With B3LYP, we obtain for ordered YScAl$_{0.5}$In$_{1.5}$N$_{4}$ in P2 (uniaxial strain ∥ [001]: -0.75%) a calculated lowest direct band-gap energy E$_{dir}$ of 2.517 eV. With LDA, we obtain for Rb$_{2}$GeSe$_{3}$ in C2/m a calculated lowest direct band-gap energy E$_{dir}$ of 1.438 eV. Calculations on SnMgO$_{2}$ in P4mm (at 2 GPa) with LDA yield a calculated lowest direct band-gap energy E$_{dir}$ of 1.607 eV. With PBE0, we obtain for SnHfO$_{4}$ in Cmmm a calculated lowest direct band-gap energy E$_{dir}$ of 4.784 eV. With HSE06@PBE, we obtain for InGaAl2N4 in Cm (+2% biaxial strain in the (001) plane, other dimensions held) a calculated lowest direct band-gap energy E$_{dir}$ of 2.720 eV. With r2SCAN, we obtain for A-type yttria in P$\bar{3}$m1 ((10$\bar{1}$0) plane strained biaxially by -2%) a calculated lowest direct band-gap energy E$_{dir}$ of 5.219 eV. When unstrained Y2O3 (cubic, Ia-3) is measured, the band gap is 5.6 eV. With HSE06@PBE, we obtain for tetragonal LaOBiS$_{2}$ (uniaxial strain ∥ [110]: +1.5%) a calculated lowest direct band-gap energy E$_{dir}$ of 1.280 eV. Experimentally, unstrained LaOBiS2 (layered BiS2-type, P4/nmm) has a band gap of 1.1 eV (ceramic, 300 K, ultraviolet photoemission). With PBE+D3, we obtain for Na$_{3}$SbSeS$_{3}$ in R3m ((0001) plane strained biaxially by -1.5%) a calculated lowest direct band-gap energy E$_{dir}$ of 1.763 eV. Calculations on ordered Cs$_{0.5}$K$_{0.5}$I in P$\bar{3}$m1 with HSE06@PBE yield a calculated lowest direct band-gap energy E$_{dir}$ of 4.663 eV. Calculations on Cs$_{2}$PbSnBr$_{6}$ in P4/m (at 4 GPa) with PBE+D3(BJ) yield a calculated lowest direct band-gap energy E$_{dir}$ of 0.360 eV. Calculations on ordered Mg$_{2}$ZrSi$_{0.5}$Ge$_{0.5}$N$_{4}$ in P1 with HSE06@PBE yield a calculated lowest direct band-gap energy E$_{dir}$ of 4.145 eV. With WC, we obtain for nickel carbonate (NiCO$_{3}$) in R$\bar{3}$c a calculated lowest direct band-gap energy E$_{dir}$ of 1.564 eV. Calculations on a sheet of Pb2SSe (-0.75% biaxial strain in its plane) with PBE0@PBE yield a calculated lowest direct band-gap energy E$_{dir}$ of 2.257 eV. Calculations on a 2D sheet of lithium tetrachloroaluminate (LiAlCl$_{4}$) with HSE06 yield a calculated lowest direct band-gap energy E$_{dir}$ of 6.069 eV. Calculations on ordered Mg$_{0.5}$Zn$_{0.5}$O in Pmn2$_{1}$ ((001) plane strained biaxially by +0.8%) with HSE06@PBE yield a calculated lowest direct band-gap energy E$_{dir}$ of 3.524 eV. In experiments on Mg0.5Zn0.5O (alloy, P63mc), the band gap is 4.5 eV (film). With rVV10, we obtain for HfPtSe$_{4}$ in P2/m (remark: doubtful: the gap is so narrow that the bands may be crossed or inverted) a calculated lowest direct band-gap energy E$_{dir}$ of 0.490 eV.